Calculated properties

[EAM (force field)] D022 TaAl3 (I4/mmm): volume per atom = 17 Å³ per atom; vs experiment: volume 15.75 Å³/atom (293 K, diffraction)
[PET-OMat-S (machine-learned potential)] IrO2 (P42/mnm), -1.5% uniaxial strain along [001]: volume per atom = 11 Å³ per atom; vs experiment: unstrained IrO2 (P42/mnm): volume 10.68 Å³/atom (diffraction)
[MACE-MPA-0 (machine-learned potential)] ScGaO3 (R32), R32 atomic arrangement with 75% mixed pairs: volume per atom = 11 Å³ per atom
[DFT (LDA)] Ca2TiMnO6 (P4/mmm), P = 12 GPa (remark: not the ground state): volume per atom = 10 Å³ per atom
[DFT (PBEsol)] In4AlSbAs4 (Cm): volume per atom = 28 Å³ per atom
[DFT (LDA)] β-manganese dioxide (P4_2/mnm) (remark: not the ground state; doubtful): volume per atom = 9 Å³ per atom; vs experiment: volume 9.21 Å³/atom (diffraction)
[rev-vdW-DF2] Pt3Se4Te2 (P3m1), +2% (0001) biaxial strain: volume per atom = 22 Å³ per atom
[GFN1-xTB (tight binding)] TiSi5N8 (I-4), P = 3 GPa: volume per atom = 10 Å³ per atom
[DFT (PBEsol)] H2MnFeO4 (Pmc21), -1.5% uniaxial strain along [010]: volume per atom = 8 Å³ per atom
[DFT (PBEsol)] W2MoS9 (Cmmm): volume per atom = 27 Å³ per atom
[PW91] B2 cobalt monosilicide: volume per atom = 11 Å³ per atom
[DFT (r2SCAN)] PbSnSeTe (P4/mmm): volume per atom = 31 Å³ per atom
[optB88-vdW] PdPbBi (I4mm), +1% (001) biaxial strain: volume per atom = 27 Å³ per atom
[DFT (PBEsol)] Zn2NF (P-4m2), at 5 GPa: volume per atom = 13 Å³ per atom
[DFT (PBE)] Ga5AlAs6 (Cm), +0.5% (001) biaxial strain: volume per atom = 24 Å³ per atom
[DFT (r2SCAN)] Pb3SSe2 (C2/m), +1.2% (001) biaxial strain: volume per atom = 29 Å³ per atom
[MACE-MPA-0 (machine-learned potential)] GeGaInSe4 (I-4m2): volume per atom = 25 Å³ per atom
[DFT (PBE)] Ag2I3 (R-3c): volume per atom = 33 Å³ per atom
[r2SCAN+D3(BJ)-ATM] sulvanite-type Cu3TaS4 (P-43m): volume per atom = 20 Å³ per atom
[SevenNet-0 (machine-learned potential)] Ge3Si5 (Pmm2), +1.5% biaxial strain in the (001) plane: volume per atom = 22 Å³ per atom
[DFT (PBEsol)] Au3PS3 (R3c): volume per atom = 20 Å³ per atom
[SevenNet-l3i5 (machine-learned potential)] FeNi3B2 (Fmm2): volume per atom = 9 Å³ per atom
[SevenNet-l3i5 (machine-learned potential)] Ge4Si3C (P3m1): volume per atom = 19 Å³ per atom
[DFT (r2SCAN)] In2Ga2N3As (R3m): volume per atom = 16 Å³ per atom